First-principles data

GGA-PBE predicts that trigonal Ga3Al3As5Sb [P3m1, no. 156] (-3% (10-10) biaxial strain) has a volume of 23.7 Å³/atom.

r²SCAN gives tetragonal V5B2Si [I4/mcm, no. 140] (+2% strain along the [110] axis, no transverse cell relaxation) a calculated band gap of 0.00 eV.

GGA-PBEsol gives tetragonal LaAgSb2 [P4/nmm, no. 129] (remark: doubtful) a density of states within about 0.2 eV of the Fermi level of 0.268 states/eV per atom.

PET-OMat-S (machine-learned potential) gives Mn3Ru3Sn2 [P4mm] a formation energy of 0.14 eV/atom.

GGA-PBEsol gives hexagonal LaYH6O6 [P-6, no. 174] a mean electron effective mass of 0.54 m_e.

GGA-PBEsol predicts that trigonal PdNiAgIn2 [P3m1, no. 156] (-0.75% (0001) biaxial strain) has a lattice constant a of 4.320 Å, a lattice constant c of 5.429 Å, a density of 9.511 g/cm³, a mean distance to the nearest neighbour of 2.628 Å, a shortest distance from Pd to its first shell of neighbours of 2.705 Å and a longest distance from Pd to its first shell of neighbours of 2.888 Å.

GGA-PBEsol gives LiV2O5 [Pmmn] a net magnetic moment of 0.12 μB/atom.

r²SCAN+rVV10 predicts that VTaO4 [R-3m] has a largest spin moment on one atom of 1.908 μB.

GGA-PBE predicts that Fe2Co2Pd3Ni [P2/m] (-0.8% biaxial strain in the (001) plane) has a density of states within about 0.2 eV of the Fermi level of 0.893 states/eV per atom, a spin polarisation near the Fermi level of -69.30 %, a largest spin moment on one atom of 2.937 μB, an energy relative to the unstrained cell of 2.031 meV/atom and a mean in-plane stress, positive in tension of -3.099 GPa.

MACE-MPA-0 (machine-learned potential) predicts that orthorhombic Cu4PdNiSn2 [Pmm2, no. 25] has a bulk modulus of 123 GPa.

GGA-PBE predicts that AuSn2 [Fm-3m] (remark: doubtful) has a mean Fermi velocity of 9.572 10⁵ m/s.

GGA-PBEsol predicts that an ultrathin sheet of WTe2 has an electron affinity of 3.55 eV.

Measurements on unstrained Sb2Se3 (Pnma) find a volume of 26.92 Å³/atom (diffraction). PBE+D3(BJ) gives orthorhombic Sb2Se3 [Pnma, no. 62] (+1% uniaxial strain parallel to [010]) a volume of 26.5 Å³/atom.

MACE-MPA-0 (machine-learned potential) gives monoclinic AuPd2NiSi4 [Pm, no. 6] a bulk modulus of 136 GPa.

In the lab, unstrained Li3Sb (Fm-3m) shows a volume of 17.75 Å³/atom (diffraction). GGA-PBEsol gives Li3Sb [Fm-3m] (-1.2% biaxial strain in the (111) plane) a volume of 16.8 Å³/atom.

GGA-PBEsol predicts that tetragonal CdSn3O4 [P4mm, no. 99] has a hole mass (harmonic mean over directions) of 0.865 m_e.

LDA predicts that rhombohedral TaNb3N4 [R-3m, no. 166] has a density of states within about 0.2 eV of the Fermi level of 0.433 states/eV per atom.

GGA-PBE gives orthorhombic Hf3SnO8 [Cmmm, no. 65] a formation energy of -2.86 eV/atom.

GGA-PBE gives trigonal CdMnTe2 [P3m1, no. 156] (remark: not the ground state; without LO-TO splitting) a highest zone-center phonon frequency of 176 cm-1.

GGA-PBEsol predicts that monoclinic Zn8S2Se3Te3 [Pm, no. 6] has a mean electron effective mass of 0.12 m_e.

GGA-PBEsol predicts that wurtzite BeTe has a shear modulus (Hill average) of 40.50 GPa, a Young's modulus (Hill average) of 99.22 GPa, an elastic constant C11 of 119.0 GPa, an elastic constant C12 of 35.63 GPa and an elastic constant C13 of 23.34 GPa.

PET-MAD-S 1.6 (machine-learned potential) gives tetragonal WTeO6 [P4cc, no. 103] a highest zone-centre vibration of the computed cell of 1052 cm⁻¹.

PBE+D3(BJ) predicts that an ultrathin sheet of CaPb3I8 (+3% equibiaxial in-plane strain) has an electron affinity of 3.94 eV.

GGA-PBEsol gives trigonal NbWCN [P3m1, no. 156] (biaxially strained by +2.25% in the (0001) plane, cell otherwise fixed) a density of states within about 0.2 eV of the Fermi level of 0.161 states/eV per atom, a mean Fermi velocity of 3.068 10⁵ m/s, an energy relative to the unstrained cell of 28.25 meV/atom and a mean in-plane stress, positive in tension of 17.83 GPa.

GLLB-SC predicts that monoclinic Sn3PtS6Se2 [Cm, no. 8] (at 2 GPa) has a calculated band gap of 1.33 eV.

As measured, ZnSnP2 (chalcopyrite, I-42d) has a density of 4.52 g/cm³ (298 K, X-ray). LDA predicts that orthorhombic ZnSnP2 [Fdd2, no. 43] (I-42d ordering) has a lattice constant a of 7.891 Å, a lattice constant b of 7.893 Å, a lattice constant c of 11.19 Å, a density of 4.688 g/cm³ and a mean distance to the nearest neighbour of 2.381 Å.

r²SCAN predicts that LuMg3 [Pm-3m] has a volume of 24.2 Å³/atom.

HSE06@PBE predicts that cubic Sr2NbInO6 [Fm-3m, no. 225] (at 3 GPa) has a calculated smallest direct gap of 5.697 eV.

EAM (force field) gives trigonal CoPt3Al6 [P3m1, no. 156] (+0.8% (0001) biaxial strain) a volume of 16.1 Å³/atom.

In experiments on Ru2FeSn (Fm-3m), the volume is 14.91 Å³/atom (diffraction). SevenNet-l3i5 (machine-learned potential) gives L21 Ru2FeSn a volume of 14.8 Å³/atom.

GGA-PBEsol predicts that cubic Fe2GeC4 [Fd-3m, no. 227] has a volume of 9.7 Å³/atom.

PET-OMat-S+D3(BJ) (machine-learned potential) gives monoclinic CuInF4 [C2/m, no. 12] (-1.6% (001) biaxial strain) (remark: without LO-TO splitting) a highest zone-center phonon frequency of 439 cm-1.